When TiAlP2 [P-4m2] is calculated with PBE, the calculated band gap is 0.0 eV.

We ran HSE06 on cerium lead indium oxide (CePbIn₂O₆) [R32] and found that its calculated band gap is 1.7 eV.

When the Mn-Pt-Ni compound MnPt₅Ni₆ [P4/mmm] is calculated with r2SCAN, the calculated band gap is 0.0 eV.

As measured, MgTiO3 (R-3) has a band gap of 3.7 eV (298 K). When magnesium titanium oxide (MgTiO₃) [P4mm] is calculated with HSE06, the calculated band gap is 4.7 eV.

When Ge₄Si₃ [R3m] ((0001) in-plane biaxial strain of -2.4%) is calculated with PBEsol (remark: doubtful: the gap is so narrow that the bands may be crossed or inverted), the calculated band gap is 0.1 eV.

When KI (Fm-3m) is measured, the optical gap is 5.8 eV (lowest absorption peak). We ran HSE06@PBE on potassium iodide (KI) [P6₃/mmc] and found that its calculated band gap is 4.7 eV.

When PbSnSeTe [P4/mmm] (uniaxial ε_[001] = +3%, ε_⊥ = 0) is calculated with r2SCAN, the calculated band gap is 0.0 eV.

When ordered Cd₀.₅Zn₀.₅S₀.₇₅Se₀.₂₅ [P3m1] is calculated with HSE06@PBE, the calculated band gap is 1.7 eV.